Computed values

At the r2SCANh level, monoclinic ordered Sr0.5Ca0.5ScPO [Pm] shows a calculated bandgap of 2.40 eV.
According to DFT-HSE06, orthorhombic GaAl2N3 [Imm2] (at 20 GPa) has a calculated bandgap of 4.58 eV. When GaAl2N3 (alloy, P63mc) is measured, the band gap is 4.87 eV (film, optical transmittance and reflectance).
At the PBE0+SOC level, beta′-MoO3 [P21/c] (+6.75% shear strain between [010] and [001]) shows a calculated bandgap of 3.64 eV. Experimentally, unstrained MoO3 (orthorhombic alpha-MoO3, Pnma) has a band gap of 3.2 eV.
According to DFT-r2SCAN, monoclinic Na3AlGa2O6 [C2/m] has a calculated bandgap of 4.50 eV.